Simulation summary

| formula | symmetry | system | functional | remark | result | experiment |
|---|---|---|---|---|---|---|
| scandium gallium nitride Sc₃Ga₂N₅ | I4/mmm, tetragonal | (110) surface, 4.4 Å thick | PBEsol | - | mean distance to the closest neighbouring atom 2.096 Å; slab thickness between the outermost nuclei 2.206 Å; min. internuclear distance 2.021 Å | - |
| mercury zinc selenide HgZnSe₂ | P3m1, trigonal | (112̄0) surface, 8.5 Å thick | LDA | - | E_vac − E_VBM 5.89 eV | - |
| TaV2B6 | R-3m | - | AM05 | doubtful: it includes the strain energy of another functional's geometry | enthalpy of mixing ΔH_mix from the P6/mmm end members VB₂ and TaB₂ 21.54 meV atom⁻¹ | - |
| magnesium zinc oxide MgZnO₂ | P3m1, trigonal | (112̄0) surface, 4.9 Å thick | LDA | doubtful: it includes the strain energy of another functional's geometry | surface energy 1.38 J/m² | - |
| GeP | - | free-standing 2D crystal | PBEsol | - | E_vac − E_CBM 4.15 eV | - |
| MoO3-II | P21/m | sheet, 1 layer | r2SCAN+rVV10 | - | effective mass of electrons 0.66 m₀ | - |
| antifluorite Mg₂Ge(311) slab | - | 13.4 Å thick | HSEsol | - | calculated E_gap 0.00 eV | bulk Mg2Ge (Fm-3m): band gap = 0.54 eV (polycrystal) |
| romarchite (SnO) | - | substitutional chlorine on the oxygen site, 1 of 16 replaced | PBE+D3(BJ) | - | unit-cell parameter a 3.891 Å; c lattice constant 4.681 Å; mean distance between the dopant and its 4 nearest neighbours 2.633 Å; ΔV_atom/V_atom 1.541 % | - |
| 3R-MoSe2 | R3m | sheet, 1 layer | r2SCAN+rVV10 | - | E_vac − E_CBM 3.87 eV | - |
| GeSiO₄ | C222₁, orthorhombic | - | PBEsol | - | unit-cell parameter a 7.076 Å; cell length b 7.080 Å; c lattice constant 7.013 Å; theoretical density 3.114 g/cc; mean distance to the closest neighbouring atom 1.649 Å; min. internuclear distance 1.630 Å | - |
| Ga₈Se₇S | P3m1, trigonal | neutral gallium vacancy (site 5 of 8), cell size N_atoms = 48 | PBE+D3(BJ) | - | average outward displacement of the defect's nearest neighbors -0.633 Å; maximum host-atom displacement 1.193 Å | - |
| intermetallic Fe₃Co₂(0001) slab | R3̄m, rhombohedral | 12.3 Å thick | PBE | - | surface energy 2.60 J/m² | - |
| NiAsSe | P2₁3, cubic | substitutional nitrogen on the selenium site, 1 of 8 replaced | PBE | - | substitutional energy 2.70 eV | - |
| scandium selenide ScSe | I4/mmm, tetragonal | substitutional iodine on the selenium site, (001)-oriented, in-plane biaxial strain of -1.6%, 1 of 16 sites doped | PBE | - | electronic density of states near the Fermi level (within about 0.4 eV) 0.618 states/eV per atom | - |
| Ga₃As₂P(100) slab | I4̄m2, tetragonal | 10.0 Å thick | r2SCAN | - | surface energy 0.78 J/m² | - |
| ZnGe₂SiTe₂ | R3m, rhombohedral | - | PET-OMat-S (machine-learned potential) | doubtful: it includes the strain energy of another functional's geometry | formation energy 0.02 eV atom⁻¹ | - |
| Zr2V2GeSi | P4mm | neutral Ge vacancy, 24-atom cell, from the pure elements | PBEsol | - | formation energy 4.34 eV | - |
| barium strontium zirconium oxide BaSrZr₂O₆ | I4̄2m, tetragonal | substitutional nitrogen on the oxygen site (site 1 of 2), doped with 16.7% nitrogen | PBE | - | calculated maximum bandgap in the neighbourhood of the Fermi energy 2.117 eV; calculated HOMO-LUMO energy gap ΔEHL 0.000 eV | - |
| β-Li₂SO₄ | - | - | HSE06@PBE | - | calculated E_gap 7.92 eV | - |
| aurostibite (AuSb₂) | - | substitutional germanium on the antimony site, 1 of 16 replaced | PBE | - | electronic density of states near the Fermi level (within about 0.4 eV) 0.439 states/eV per atom | - |
| Si₃Ge₃N₈ | R3̄m, rhombohedral | - | PBE+D3(BJ) | - | effective mass of electrons 0.36 m₀ | - |
| Ga₅P₂As₃(010) slab | Cm, monoclinic | 3.9 Å thick | PBEsol | - | calculated direct band gap 1.748 eV | bulk GaAs0.6P0.4 (alloy, F-43m): band gap = 1.91 eV (300 K) |
| hexagonal close-packed Zn(101̄0) slab | - | 6.9 Å thick | PBE | - | mean distance to the closest neighbouring atom 2.656 Å; slab thickness between the outermost nuclei 4.948 Å; min. internuclear distance 2.656 Å | - |
| intermetallic IrRh₂Al₃(001) slab | C2/m, monoclinic | 19.0 Å thick | WC | doubtful: it includes the strain energy of another functional's geometry | surface energy 1.95 J/m² | - |